Computed values

With DFT-LDA, we obtain for TaW3 (Immm) (+2% biaxial strain in the (001) plane) an average DOS within approximately ±0.2 eV of the Fermi level of 0.379 states/eV per atom, an average electron speed at the Fermi level of 7.852 10⁵ m/s, an E(ε) − E(0) of 18.54 meV per atom and an average of the two in-plane principal stresses (tension taken as positive) of 9.187 GPa.

With HSE06 hybrid DFT, we obtain for KCoO2 (P4/nmm, #129) (remark: not the ground state; doubtful: two programs disagree under PBEsol) a frequency of the lowest Γ-point optical mode (negative values denote imaginary frequencies) of 104.7 cm^-1.

With PET-MAD-S 1.6 (machine-learned potential), we obtain for BaZn3Al4 (P4/mmm, #123) a V/N of 20.1 A^3/atom.

With r2SCAN meta-GGA, we obtain for Ga2B2N2SbAs (Cm, #8) a D_calc of 5.766 g/cm³, an average nearest-neighbor distance of 1.830 Å, a lattice parameter a of 12.73 Å, a unit-cell parameter b of 3.355 Å, a lattice parameter c of 5.847 Å and a β (conventional cell) of 117.2 °.

Calculations on Rb6Au4BrCl (I4/mmm) with PBEsol+D3(BJ) yield an electron effective mass of 0.28 m_e.

Calculations on Ga2AlP2As (Cm, #8) (uniaxially strained by +0.8% along [100]) with PET-OMAD-S (machine-learned potential) yield a V/N of 21.1 A^3/atom.

With DFT-LDA, we obtain for HfVBr6 (P-31m, #162) (remark: doubtful: it includes the strain energy of another functional's geometry) a formation energy from the elements of -1.47 eV/atom.

With LAK, we obtain for antiperovskite Ba3SnO (Pm-3m, #221) a formation energy from the elements of -1.56 eV/atom.

Calculations on Ru3LiSi2 (P4/mmm, #123) with HSE06 hybrid DFT yield an average DOS within approximately ±0.2 eV of the Fermi level of 0.581 states/eV per atom.

Calculations on RuCuGa2 (P4/mmm) (on the lattice of RuIrGa2) with HSEsol+SOC yield an average DOS within approximately ±0.2 eV of the Fermi level of 0.322 states/eV per atom and an average electron speed at the Fermi level of 7.693 10⁵ m/s.

Calculations on Nb3Ru (P4/mmm, #123) with HSE06 hybrid DFT yield an average DOS within approximately ±0.4 eV of the Fermi level of 0.492 states/eV per atom and a largest normal-mode wavenumber at the simulation cell's Brillouin-zone center of 260.5 cm^-1.

Calculations on CaSc2Ni3 (P4/mmm) with HSE06 hybrid DFT yield a frequency of the lowest Γ-point optical mode (negative values denote imaginary frequencies) of 70.72 cm^-1.

With r2SCAN meta-GGA, we obtain for VP (P63/mmc) (started as wurtzite) (remark: doubtful: two programs disagree under PBEsol) an electrical resistivity at 300 K of 34.7 micro-ohm cm.

Calculations on Cs2SeCl4Br2 (I4/mmm) (+3% biaxial strain in the (001) plane) with GGA-PBEsol yield a frequency of the lowest Γ-point optical mode (negative values denote imaginary frequencies) of 36.48 cm^-1, a mean high-frequency relative permittivity of 3.738, a direction-averaged n(0) of 1.933 and a birefringence (ne − no) of 0.107.

With r2SCAN meta-GGA, we obtain for SrCa2As2 (P-3m1, #164) (biaxially strained by -2.4% in the (0001) plane) a lattice parameter a of 4.695 Å, a lattice parameter c of 7.826 Å, a D_calc of 3.530 g/cm³, an average nearest-neighbor distance of 2.946 Å, a shortest Ca nearest-neighbour distance of 2.854 Å and a maximum distance from Ca to its first-shell neighbors of 3.124 Å.

With r2SCAN meta-GGA, we obtain for Ga2AlPAs2 (I-4m2) a frequency of the lowest Γ-point optical mode (negative values denote imaginary frequencies) of 87.24 cm^-1, a directionally averaged lattice thermal conductivity κL at 300 K of 45.30 W m-1 K-1, a lattice thermal conductivity perpendicular to the c axis at 300 K of 50.45 W m-1 K-1 and a direction-averaged lattice contribution to the thermal conductivity at 300 K with every element isotopically pure of 46.55 W m-1 K-1.

Calculations on smithsonite (ZnCO3) (R-3c, #167) (3 GPa) with DD-RSH-CAM yield a computed direct band gap of 9.367 eV.

With HSE06 hybrid DFT, we obtain for Tl3AsSe3 (R3m) (at 1.5 GPa) a V/N of 28.5 A^3/atom. In experiments on Tl3AsSe3 (R3m) at ambient pressure, the volume is 28.50 Å³/atom (diffraction).

With HSE06 hybrid DFT, we obtain for Ca2Au3Ga (Pmm2, #25) a computed VBM–CBM gap of 0.00 eV.

With DFT-LDA, we obtain for LaWN3 (P21/m, #11) a V/N of 15.9 A^3/atom.

Calculations on WPtCu (P4/nmm, #129) with MACE-MPA-0 (machine-learned potential) yield a compression modulus of 198 GPa.

Calculations on Ti2Ni2GeSi (R3m, #160) with GGA-PBEsol yield an electron effective mass of 0.89 m_e.

Calculations on NaAsSe3 (C2/m, #12) with HSE06 hybrid DFT yield a computed VBM–CBM gap of 1.76 eV.

With BEEF-vdW, we obtain for MgZrPd2 (I4/mmm) an average DOS within approximately ±0.4 eV of the Fermi level of 0.711 states/eV per atom.